First-principles data

Formula; Space group; System; experiment; Theory; Remark; ΔEf [eV/atom]
L12-ordered AgAu3; -; -; -; LDA; doubtful: it includes the strain energy of another functional's geometry; -0.01
Hf4SeS3Te4; -; sheet; -; AM05; doubtful: it includes the strain energy of another functional's geometry; -1.16
Sb2Se3; #62; sheet, thickness 1 layer; -; PET-MAD-S 1.6+D3(BJ) (machine-learned potential); -; -0.18
CrBr2Cl; -; sheet; -; PBEsol; -; -1.00
CrB-type CaSi; Cmcm; -; formation enthalpy = -0.5141 eV/atom (powder, 298 K, Knudsen effusion mass spectrometry and microbalance); PBEsol; -; -0.58
FeSe; #129; -; formation enthalpy = -69 kJ/mol (298 K); LDA; doubtful: it includes the strain energy of another functional's geometry; -0.20
Zr4NbC3N2; #44; -; -; PBEsol; -; -1.30
Sc4Se2Te3S; -; sheet; -; PBEsol; -; -1.40
Cd3Ga2GeO8; Cm; -; -; LDA; -; -1.70
natrite (Na2CO3); -; -; formation enthalpy = -1130 kJ/mol, or -1.952 eV/atom (298 K); PBEsol; doubtful: it includes the strain energy of another functional's geometry; -1.78
InSbTe3; #160; -; -; LDA; doubtful: it includes the strain energy of another functional's geometry; -0.20
TiMoGeSi3; #5; -; -; PET-OMat-S (machine-learned potential); -; -0.44
3R-InSe; -; sheet, thickness 1 layer; -; rev-vdW-DF2; doubtful: it includes the strain energy of another functional's geometry; -0.43
alpha-PbO2-type SnO2; Pbcn; -; SnO2 (tetragonal, P42/mnm): formation enthalpy = -580.7 kJ/mol (298 K); PW91; doubtful: it includes the strain energy of another functional's geometry; -1.65
Tl2As2TiS6; #147; -; -; PBE; -; -0.54
In2GaAlSb4; #8; -; -; PBE; -; -0.12
erlichmanite (OsS2); -; -; formation enthalpy = -35 kcal/mol (298 K); PBE; -; -0.37
In3GaAl2As2Sb4; #8; -; -; revPBE; doubtful: it includes the strain energy of another functional's geometry; -0.20
AgCuCl2; #156; -; -; PBEsol; doubtful: it includes the strain energy of another functional's geometry; -0.37
Sn5Ge3Si2; #160; -; -; PET-OMat-S (machine-learned potential); -; 0.12
CuPt-type InGaAs2; -; -; -; PBEsol; doubtful: it includes the strain energy of another functional's geometry; -0.22
Na6AuAgO4; #65; -; -; r2SCAN; -; -1.16
CaZn5; #191; -; formation enthalpy = -33 kcal/mol (hexagonal, 298 K); PET-MAD-S 1.6 (machine-learned potential); -; -0.29
LuThAl6; #187; -; -; LDA; -; -0.38